Calculated properties

wurtzite InN (P63mc) by r²SCAN0 → volume 15.2 Å³ per atom; vs experiment: volume = 15.39 Å³/atom (diffraction)
orthorhombic cerium telluride CeTe3 (Cmcm) by rVV10 → volume 32.8 Å³ per atom; vs experiment: CeTe3 (Ama2): volume = 31.13 Å³/atom (diffraction)
tetragonal barium manganese phosphide BaMn2P2 (I4/mmm) by r²SCAN+rVV10 → volume 20.9 Å³ per atom; vs experiment: volume = 21.29 Å³/atom (diffraction)
monoclinic B5 Cd1 K3 O10 (P21/c) by MS2 → volume 14.2 Å³ per atom; vs experiment: volume = 13.75 Å³/atom (296 K, diffraction)